Calculated properties

compound	space group	system	method	remark	result	experiment
mercury sulfide (HgS)	No. 186	-	PBE+D3	doubtful: it includes the strain energy of another functional's geometry	formation energy -0.21 eV/atom	HgS (cinnabar, P3121): formation enthalpy = -13.9 kcal/mol, or -0.301 eV/atom (red form)
NbWS4	-	sheet, -2% uniaxial strain in its plane, at right angles to a shortest lattice vector	PET-OMAD-S (machine-learned potential)	-	energy difference ΔE with respect to the unstrained lattice 3.614 meV per atom; 2D uniaxial stress σ (positive in tension) -1.945 N/m	-
MgLi3	P63/mmc	-	DFT (PBE)	without LO-TO splitting	maximum zone-center phonon frequency (no LO-TO splitting) 319 cm^-1	-
TlLuTe2	R-3m	on the lattice of TlSbTe2	DFT (PBEsol)	-	frequency of the lowest Γ-point optical mode (negative values denote imaginary frequencies) 48.49 cm^-1	-
BVSe4	No. 65	at 15 GPa	DFT (PBE)	-	N(E) within ~0.2 eV of E_F 0.466 states/eV per atom; degree of spin polarisation around E_F 32.11 %; maximum local spin moment 0.384 μB	-
Li2PbWO6	No. 83	-	hybrid DFT (HSE06)	-	computed E_g 1.49 eV	-
BiAlO3	R3m	-	PET-OMat-S (machine-learned potential)	-	volume per atom 11.5 Å³/atom	-
Nd2ZnVO6	No. 123	-	DFT (PBEsol)	-	degree of spin polarisation around E_F 90.30 %; maximum local spin moment 3.028 μB	-
wurtzite indium arsenide	No. 186	+3% biaxial strain in the (0001) plane, other dimensions held	DFT (LDA)	without LO-TO splitting	maximum zone-center phonon frequency (no LO-TO splitting) 196 cm^-1	InAs (P63mc): highest zone-centre phonon = 217.2 cm⁻¹ (nanostructure, 78 K, Raman scattering)
LaAg5	P6/mmm	-	MACE-MPA-0 (machine-learned potential)	-	formation energy -0.17 eV/atom	-
Cs6ZnSnS6	No. 8	+2.4% biaxial strain in the (100) plane	HSE06@PBE	-	computed E_g 3.07 eV	-
TiNbS4	No. 65	-	MACE-MPA-0 (machine-learned potential)	doubtful: the cell is unstable against strain in DFT	shear modulus (VRH average) 37.77 GPa; E_Hill 97.70 GPa; ν_H 0.293; longitudinal wave velocity of the polycrystalline aggregate 5.902 km/s; polycrystalline shear wave velocity 3.193 km/s; elastic Debye temperature θ_D 390.2 K	-
CdZn2In2O6	No. 160	-	hybrid DFT (HSE06)	-	computed E_g 1.89 eV	-
ordered Si0.25Ge0.75O2	No. 5	+2% uniaxial strain along [010], other dimensions held	DFT (r2SCAN)	-	m_h* (harmonic average over directions) 2.771 m_0; energy difference ΔE with respect to the unstrained lattice 0.376 meV per atom; axial stress under uniaxial loading (tensile positive) 0.848 GPa	-
PdFeZn2	P4/mmm	-	rVV10	doubtful: it includes the strain energy of another functional's geometry	formation energy -0.19 eV/atom	-
rhenium ditelluride (ReTe2)	No. 205	+1.6% biaxial strain in the (110) plane, other dimensions held	DFT (PBE)	-	computed E_g 0.00 eV	-